DFT results

According to HSE06, ordered AgIn0.5Al0.5SeS (C2) has a computed band gap of 1.95 eV.
According to r2SCAN, ScHf2C3 (P-3m1) has a computed band gap of 0.00 eV.
According to HSE06, LiGaTeS (I2_12_12_1) has a computed band gap of 3.04 eV.
According to HSE06 with spin-orbit coupling, beta-SnSe (Cmcm) has a computed band gap of 0.45 eV. As measured, SnSe (orthorhombic (GeS-type, Pnma)) has a band gap of 0.89 eV (single crystal, 300 K, optical absorption).
According to HSE06, Si7C (P-43m) has a computed band gap of 0.20 eV.
According to r2SCAN+rVV10, Mn3Fe (Pmmm) has a computed band gap of 0.00 eV.
According to QSGW, rutile SnO2 (P42/mnm) has a computed band gap of 4.72 eV. Experimentally, SnO2 (P42/mnm) has a band gap of 3.7 eV (n-type).
According to HSE06, RbZn4P3 (P4/mmm) has a computed band gap of 0.95 eV.